AlB2-type MnB2 (space group P6/mmm) was studied in r2SCAN meta-GGA (remark: not the ground state), where its bulk modulus equals 142 GPa. When it is measured, the bulk modulus is 169.9 GPa (powder, X-ray diffraction in a diamond anvil cell).

Within r2SCAN meta-GGA, Y3Tl (space group Pm-3m) is found to have a bulk modulus of 49 GPa.